Computed values

Compound & Symmetry & Case & Method & Result & experimental value \\
\hline
SiGe & P-3m1 & +2.4% uniaxial strain along [0001] & rSCAN & energy relative to the unstrained cell 7.280 meV/atom; uniaxial stress, positive in tension 4.475 GPa & - \\
2H graphite (carbon) & - & +1.5% biaxial strain in the (0001) plane & r2SCAN+rVV10 & volume 9 Å³/atom & unstrained C (P63/mmc): volume 8.82 Å³/atom (diffraction) \\